Computed values

SnP3 in R-3m by PET-MAD-S 1.6 (machine-learned potential) → formation energy -0.02 eV/atom
Pd in Fm-3m, at 5 GPa by DFT (PBEsol) → electrical resistivity at 300 K 7.5 uOhm cm; vs measured: Pd (Fm-3m) at ambient pressure: resistivity 10.7 μΩ cm (293 K)
HfAl3B8 in P6/mmm by DFT (PBEsol) → ρ_calc 5.445 g cm⁻³, mean nearest-neighbor separation 1.953 angstrom, lattice parameter a 6.063 angstrom, c lattice constant 3.313 angstrom, average distance from Hf to its 12 nearest neighbors 2.429 angstrom, average distance from Al to its 12 nearest neighbors 2.404 angstrom
rutile GeO2 in P42/mnm, +1.5% biaxial strain in the (001) plane by rigid-ion Morse (force field) → total energy per atom referenced to zero strain 6.231 meV/atom, ⟨σ∥⟩ (tension positive) 6.814 GPa
wurtzite SiGe in P63mc by HSE06 hybrid DFT → theoretical Eg^dir 1.132 eV
ZnGa2 in Fm-3m by DFT (PBEsol) → electronic density of states near the Fermi level (within about 0.2 eV) 0.333 states/eV per atom, polarization-averaged intraband plasma energy 9.343 eV, bulk resistivity × MFP, directional mean 7.707 10⁻¹⁶ Ω m²
rhombohedral gallium aluminum nitride (GaAlN2) in R3m, -1% uniaxial strain along [1-100] by PET-OMAD-S+D3(BJ) (machine-learned potential) → total energy per atom referenced to zero strain 0.971 meV/atom, uniaxial stress (+ tensile, − compressive) -2.856 GPa
rock-salt NbC in Fm-3m, +1.2% uniaxial strain along [110] by r2SCAN meta-GGA → softest optical mode frequency at q = 0 (negative if unstable) 497.6 cm^-1
zinc-blende BP, -0.75% uniaxial strain along [111] by PBE+D3(BJ) → volume per atom 11.4 A^3/atom; vs measured: unstrained BP (F-43m): volume 11.68 Å³/atom (diffraction)
hexagonal close-packed Y by DFT (PBEsol) → softest optical mode frequency at q = 0 (negative if unstable) 88.63 cm^-1, λ 0.659, electronic mean free path at room temperature 2.218 nm; vs measured: electron–phonon coupling constant 0.3 (α)
tetragonal zirconium molybdenum carbide (ZrMoC) in I41md, on the lattice of TiMoC by optB88-vdW → electronic density of states near the Fermi level (within about 0.2 eV) 0.545 states/eV per atom
rhombohedral zirconium niobium molybdenum carbide (ZrNbMoC2) in R3m by r2SCAN meta-GGA → theoretical Eg 0.00 eV
rhombohedral scandium gallium nitride (ScGaN2) in R3m by DFT (PBEsol) (remark: without LO-TO splitting) → top zone-centre optical mode 639 cm^-1
B19 TiPt by DFT (PBEsol) → electronic density of states near the Fermi level (within about 0.2 eV) 0.982 states/eV per atom, mean Fermi speed 3.421 10⁵ m/s, polarization-averaged intraband plasma energy 5.017 eV, bulk resistivity × MFP, directional mean 8.323 10⁻¹⁶ Ω m²
rhombohedral scandium aluminum nitride (ScAlN2) in R-3m by PET-OMAD-S (machine-learned potential) (remark: without LO-TO splitting) → top zone-centre optical mode 675 cm^-1
defect chalcopyrite HgAl2Se4 in I-4 by DFT (PBEsol) → ρ_calc 5.339 g cm⁻³, mean nearest-neighbor separation 2.444 angstrom, lattice parameter a 5.737 angstrom, c lattice constant 10.78 angstrom, average distance from the Hg site to its 4 nearest neighbors 2.658 angstrom; vs measured: a = 5.708, c = 10.74 Å (defect chalcopyrite, 298 K); HgAl2Se4 (spinel, Fd-3m): density 6.06 g/cm³ (metastable high-pressure phase, X-ray density)
3C-SiC by HSE06@PBE → theoretical Eg 2.27 eV; vs measured: band gap 2.2 eV (3C, 298 K)
magnesium oxide (MgO), +3% shear strain between [110] and [001] by DFT (PBEsol) → mean nearest-neighbor separation 2.108 angstrom, minimum first-shell coordination distance d_min of Mg 2.108 angstrom, longest Mg–neighbour distance in the first coordination sphere 2.108 angstrom
orthorhombic AlB2P3 in Imm2 by DFT (PBE) → volume per atom 14.4 A^3/atom
RuPtAgTa in F-43m by r2SCAN meta-GGA → polarization-averaged intraband plasma energy 2.863 eV, bulk resistivity × MFP, directional mean 36.50 10⁻¹⁶ Ω m², νH 0.407
CuAu-ordered Ga2PAs in P-4m2, +2.25% biaxial strain in the (001) plane, other dimensions held by PBE0@PBE → theoretical Eg 2.14 eV; vs measured: unstrained GaP0.5As0.5 (alloy, F-43m): band gap 2.05 eV
indium nitride (InN), at 3 GPa by DFT (PBEsol) → volume per atom 15.2 A^3/atom; vs measured: InN (P63mc) at ambient pressure: volume 15.39 Å³/atom (diffraction)
B1 SrSe by DFT (PBEsol) → ρ_calc 4.629 g cm⁻³, mean nearest-neighbor separation 3.103 angstrom, lattice parameter a 6.206 angstrom, average distance from the Se site to its 6 nearest neighbors 3.103 angstrom; vs measured: density 4.54 g/cm³, a = 6.24 Å (NaCl type)
trigonal HfSiC2 in P3m1, +3% uniaxial strain along [1-100] by rSCAN (remark: doubtful) → harmonic mean of the directional hole effective masses 0.945 m0
rhombohedral sodium arsenide (NaAs3) in R-3m by DFT (PBEsol) (remark: doubtful: the cell is unstable against strain in DFT) → second-order elastic constant C11 3.83 GPa, second-order elastic constant C12 29.45 GPa, second-order elastic constant C13 11.03 GPa, second-order elastic constant C33 24.08 GPa, second-order elastic constant C44 1.50 GPa
RbN3 in P4/mmm by DFT-LDA → second-order elastic constant C44 -3.06 GPa
cubic BAs in F-43m, at 12 GPa by DFT (PBE) (remark: without LO-TO splitting) → top zone-centre optical mode 733 cm^-1; vs measured: BAs (zinc blende, F-43m) at ambient pressure: highest zone-centre phonon 698 cm⁻¹ (single crystal, 294 K, Raman spectroscopy)
orthorhombic Ni2GeSi in Pmm2 by DFT (PBEsol) → formation energy -0.39 eV/atom
KLiTe in P4/nmm by PET-OMAD-S (machine-learned potential) → G_Hill 12.13 GPa, Young's modulus (Voigt–Reuss–Hill average) 30.15 GPa, second-order elastic constant C11 38.81 GPa, second-order elastic constant C12 7.94 GPa, second-order elastic constant C13 13.34 GPa, second-order elastic constant C33 29.28 GPa
TiW2CN2 in P-6m2 by SevenNet-0 (machine-learned potential) → bulk modulus B0 363 GPa
cubic yttrium boride (YB6) in Pm-3m by DFT (PBEsol) → volume per atom 9.7 A^3/atom
rock-salt SrO, at 12 GPa by PBE0@PBE → theoretical Eg 5.69 eV; vs measured: SrO (Fm-3m) at ambient pressure: band gap 5.7 eV